| Formula | Space group | Case | Functional | Remark | Result | observed |
|---|---|---|---|---|---|---|
| silicon carbide | P3m1 | - | non-SCC DFTB (tight binding) | - | relative energy vs. the P63mc polymorph 1.12 meV atom⁻¹ | - |
| Sr2GaNbO6 | I4/m | - | MACE-MPA-0 (machine-learned potential) | - | E_form -2.80 eV/atom | - |
| FeAlPb | I4mm | - | WC | - | atomic volume 17.6 Å³/atom | - |
| HfPtGe | Pnma | +1.5% biaxial strain parallel to (010), zero out-of-plane strain | r2SCAN meta-GGA | - | strain energy 9.756 meV atom⁻¹; average of the two in-plane principal stresses (tension taken as positive) 5.985 GPa | - |
| vanadium monoselenide | Cmcm | - | AM05 | - | magnetization M 0.00 μB per atom | - |
| Tl4Se5Te | I4/m | - | DFT (PBEsol) | - | density of states N(E) averaged over approximately EF ± 0.2 eV 0.515 states/eV per atom | - |
| ordered MnAl1.5Ga1.5 | C222 | - | DFT-LDA | doubtful: it includes the strain energy of another functional's geometry | E_form -0.09 eV/atom | - |
| strontium zirconate | R-3 | - | rigid-ion Morse (force field) | - | atomic volume 15.4 Å³/atom | SrZrO3 (Pnma): volume 13.79 Å³/atom (diffraction) |